DFT results

PBE predicts that 2H-SiC [P63mc] has a calculated widest gap near the Fermi level of 2.272 eV and a calculated gap between filled and empty levels of 2.272 eV. Measurements on SiC (P63mc) find a band gap of 3.3 eV (2H, 298 K, indirect, approximate).
HSEsol predicts that C substituting for N (next to 2 Al and 4 Ga) in Al2GaN3 [I4/mmm] (1 in 15) has a calculated widest gap near the Fermi level of 3.104 eV and a calculated gap between filled and empty levels of 0.000 eV. In experiments on Al2GaN3 (alloy, P63mc), the band gap is 4.87 eV (film, optical transmittance and reflectance).
HSE06@PBE gives HfO$_2$ [Pbca] a calculated widest gap near the Fermi level of 6.156 eV and a calculated gap between filled and empty levels of 6.156 eV. Experimentally, HfO2 (phase not stated) has a band gap of 5.9 eV.
HSEsol gives ordered Sn$_{0.25}$Ge$_{0.5}$Si$_{0.25}$O$_2$ [Cmm2] a calculated widest gap near the Fermi level of 3.176 eV and a calculated gap between filled and empty levels of 3.176 eV.
HSE06@PBE predicts that a S-for-Se substitution (S$_{Se}$) in ordered W$_{0.5}$Mo$_{0.5}$SeTe [P-6m2] (1 in 8) has a calculated widest gap near the Fermi level of 1.036 eV and a calculated gap between filled and empty levels of 1.036 eV.
PBEsol predicts that a Pt-for-Cr substitution (Pt$_{Cr}$) in CrNaSe$_2$ [R-3m] (14.3% Pt) (remark: doubtful: the moment doesn't fit the electron count, so bands are partly filled on this k-mesh) has a calculated widest gap near the Fermi level of 0.654 eV and a calculated gap between filled and empty levels of 0.000 eV.
HSE06 gives Zn$_6$CdO$_7$ [C2/m] a calculated widest gap near the Fermi level of 2.052 eV and a calculated gap between filled and empty levels of 2.052 eV.
PBE+D3 predicts that S substituting for Se (site 1 of 2) in Na2Ga2Se3 [C2/m] (1 in 12) has a calculated widest gap near the Fermi level of 1.293 eV and a calculated gap between filled and empty levels of 1.293 eV.
rSCAN predicts that Hf substituting for Pb (site 2 of 2) in LiBiPb2O6 [R3] (1 in 6) has a calculated widest gap near the Fermi level of 1.154 eV and a calculated gap between filled and empty levels of 1.154 eV.
r2SCAN predicts that LaSi$_2$NbO$_8$ [I-4m2] has a calculated widest gap near the Fermi level of 2.743 eV and a calculated gap between filled and empty levels of 2.743 eV.
HSE06@PBE gives SiSe$_2$ [P2$_1$/c] a calculated widest gap near the Fermi level of 3.261 eV and a calculated gap between filled and empty levels of 3.261 eV. As measured, SiSe2 (phase not stated) has a band gap of 2.4 eV.
revPBE gives a neutral missing W atom (V$_{W}$) (site 1 of 2) in a sheet of MoW$_2$S$_6$ (27-atom cell) (remark: doubtful: the moment doesn't fit the electron count, so bands are partly filled on this k-mesh) a calculated widest gap near the Fermi level of 0.552 eV and a calculated gap between filled and empty levels of 0.000 eV.
HSE06@PBE predicts that SiGe [P3m1] has a calculated widest gap near the Fermi level of 1.070 eV and a calculated gap between filled and empty levels of 1.070 eV. When Si0.5Ge0.5 (alloy, amorphous) is measured, the optical gap is 1.45 eV (film, hydrogenated a-Si,Ge:H, about 50 at.% Ge, glow discharge, Tauc plot).
r2SCAN gives a neutral missing Br atom (V$_{Br}$) in GeBrI [P3m1] (27-atom cell) a calculated widest gap near the Fermi level of 0.931 eV and a calculated gap between filled and empty levels of 0.262 eV.
LDA gives L-SbOF a calculated widest gap near the Fermi level of 3.089 eV and a calculated gap between filled and empty levels of 3.089 eV.
HSE06@PBE predicts that a neutral missing Ge atom (V$_{Ge}$) in Zn$_2$GeO$_4$ [I-42d] (28-atom cell) (remark: doubtful) has a calculated widest gap near the Fermi level of 1.915 eV. In the lab, undoped Zn2GeO4 (willemite, R-3) shows a band gap of 4.6 eV.